Calculated properties

compound, space group, case, observed, functional, remark, result
RbCaBr3, Pnma, -, -, r2SCAN+rVV10, -, ΔE_f -2.22 eV/atom
Na2ReO3, P63/mcm, -, -, DFT-r2SCAN, -, density 5.76 g/cm³; signed distance to the hull of all other phases (positive above) -51 meV per atom; cohesion energy 4.88 eV/atom
Zn3TeS2, Cc, interstitial Mn, -, "the study of a defect (r2SCAN, against HSE06's band edges)", -, defect formation enthalpy at mid-gap E_F under the growth conditions most favourable to the defect 1.83 eV; midgap interstitial formation energy E_form relative to the elemental phase 1.52 eV
trigonal (H3O)2HfF6, "P-3m1, trigonal", -, -, r2SCAN+rVV10, -, density 2.96 g/cm³; signed distance to the hull of all other phases (positive above) 55 meV per atom; cohesion energy 4.36 eV/atom
tetragonal ThSbSe(110), "P4/nmm, tetragonal", -, -, DFT-r2SCAN, -, γ_surf 0.64 J m-2
monoclinic YNiO3, "P21/c, monoclinic", -, -, r2SCAN+U, -, ΔE_f -2.51 eV/atom
orthorhombic Cs7SrPd4I24, "Fmm2, orthorhombic", -, -, HSEsol, -, calculated VBM–CBM gap 0.00 eV
monoclinic Sc3Se2S2, "C2/m, monoclinic", -, -, DFT-PBEsol, -, V/N 20.4 Å3/atom
rhombohedral Mg8GaIr7F48, "R-3, rhombohedral", -, -, DFT-r2SCAN, -, bulk elastic modulus 31 GPa
perovskite HoCrO3, -, -, "band gap 3.26 eV (orthorhombic GdFeO3-type perovskite, powder, 300 K, UV-Vis-NIR absorption)", DFT-HSE06, 4f levels left out, calculated minimum direct band gap 4.52 eV
hexagonal AlZr4N3, "P63/mmc, hexagonal", -, -, revTPSS, -, calculated VBM–CBM gap 0.00 eV
triclinic Ag8Zn3Sc4VF28, "P-1, triclinic", -, -, r2SCANh, the magnetic order is undecided, largest local moment 2.22 μ_B; magnetic polarization J 0.06 T
β-USi2, -, -, volume 20.08 Å³/atom (diffraction), DFT-PBEsol, -, V/N 17.4 Å3/atom
orthorhombic Sr2Ge, "Pnma, orthorhombic", -, -, DFT-HSE06, -, calculated minimum direct band gap 0.80 eV; calculated fundamental gap including spin–orbit effects 0.79 eV; density 4.04 g/cm³; signed distance to the hull of all other phases (positive above) -52 meV per atom
hexagonal ScZn2, "P63/mmc, hexagonal", -, -, DFT-r2SCAN, -, ΔE_f -0.39 eV/atom
beta-Si3N4(10-10), "P63/m, hexagonal", -, Si3N4 (phase not stated): mean surface energy 1.8 J/m² (clean powder), DFT-r2SCAN, -, γ_surf 2.65 J m-2
orthorhombic NiAuIn, "Imma, orthorhombic", -, -, DFT-r2SCAN, -, density 11.21 g/cm³; signed distance to the hull of all other phases (positive above) 26 meV per atom; cohesion energy 3.63 eV/atom; DOS(E_F) 0.38 per eV per atom
cubic Ca24Ti3GeO32, "Pm-3m, cubic", -, -, r2SCANh, -, calculated VBM–CBM gap 4.96 eV
cubic AlN, "F-43m, cubic", -, -, "HSE06 with spin-orbit coupling where it matters, averaged at 300 K, over all directions", -, HSE06 mean hole effective mass m_h* 1.37 m_0
CdIn2S4, Fd-3m, (311) surface, -, DFT-r2SCAN, may be polar, γ_surf 0.62 J m-2
hexagonal LaMoGe3(0001), "P63/mmc, hexagonal", -, -, DFT-r2SCAN, -, work function φ 3.71 eV
LaPO4, P21/c, -, "shear modulus 53 GPa (monazite), Young's modulus 133 GPa (monazite)", r2SCAN+rVV10, -, shear elastic modulus 56 GPa; Young's modulus 145 GPa
tetragonal W5Si3(100), -, -, -, DFT (LDA), -, γ_surf 2.73 J m-2
ScB12, Fm-3m, face: (1 0 0), -, DFT-r2SCAN, -, minimum surface energy among terminations of the (100) plane 2.32 J m-2; Φ_(100) (most stable termination) 4.00 eV
CeNi2GeN, Cmcm, -, -, RPBE, −0.57 eV on another face, H adsorption energy (RPBE) -0.10 eV
CaAg2SiSe4, I222, -, -, DFT-HSE06, -, calculated minimum direct band gap 1.63 eV; calculated fundamental gap including spin–orbit effects 1.01 eV; density 4.99 g/cm³; signed distance to the hull of all other phases (positive above) 39 meV per atom
tetragonal Ba2Al7Si, "P4mm, tetragonal", -, -, DFT-r2SCAN, -, shear elastic modulus 41 GPa; Young's modulus 98 GPa
tetragonal Hf2GeSiO8, "I-4, tetragonal", -, -, DFT-HSE06, -, V/N 10.0 Å3/atom
monoclinic YSb3O9, "P21/m, monoclinic", -, -, DFT-r2SCAN, -, V/N 12.2 Å3/atom
ScPd15Cu4, P4/mmm, -, -, DFT-r2SCAN, -, shear elastic modulus 52 GPa; Young's modulus 141 GPa
monoclinic SbS2, "C2/m, monoclinic", -, -, DFT-HSE06, -, calculated minimum direct band gap 1.83 eV
alpha-CoSn3, -, -, -, DFT-r2SCAN, -, "largest local moment 1.02 μ_B; magnetic polarization J 0.00 T; abs((N_↑ − N_↓)/(N_↑ + N_↓)) at E_F 0.00 %; lowest energy among non-FM spin configurations, referenced to FM -30 meV per magnetic atom"